Computed values

At the DFT (r2SCAN) level, K2SiO3 in Cmcm (no spin) shows a ΔE_f of -2.52 eV per atom. In the lab, K2SiO3 (phase not stated) shows a formation enthalpy of -365.9 kcal/mol (298 K).
According to RPA, on RPBE's structures, the (001) surface of PaPd5Hg2 in P4/mmm (sites: 2) has a RPA adsorption energy of CO of 0.50 eV.
According to DFT (r2SCAN), the (1 1 0) facet of Hf₃TaRu₄ in Im3̄m, no. 229 has a surface formation energy of 2.30 J/m².
According to r2SCAN+rVV10, MgIn₂GeSb₄ in I4̄2m, no. 121 has a ΔE_f of -0.15 eV per atom.
According to DFT (r2SCAN), titania in Pbcn, no. 60 has a volume per atom of 10.3 Å³ per atom. As measured, TiO2 (P42/mnm) has a volume of 10.41 Å³/atom (diffraction).
At the hybrid DFT (HSE06) level, KNaCdTe2 in P3m1 shows a calculated min. direct gap of 1.44 eV.
According to DFT (r2SCAN), VNi12CuZn2 in P4/mmm has a calculated band gap of 0.00 eV.
At the r2SCAN+rVV10 level, the (1 0 0) facet of BaSr₃(O₂)₄ in Cmmm, no. 65 (remark: from the mean of two faces 0.4 eV apart; the crystal distorts in a learned potential) shows a semilocal ionisation potential IP = E_vac − E_V of 4.95 eV and a depth of the conduction band minimum below the vacuum level in semilocal DFT of 1.83 eV.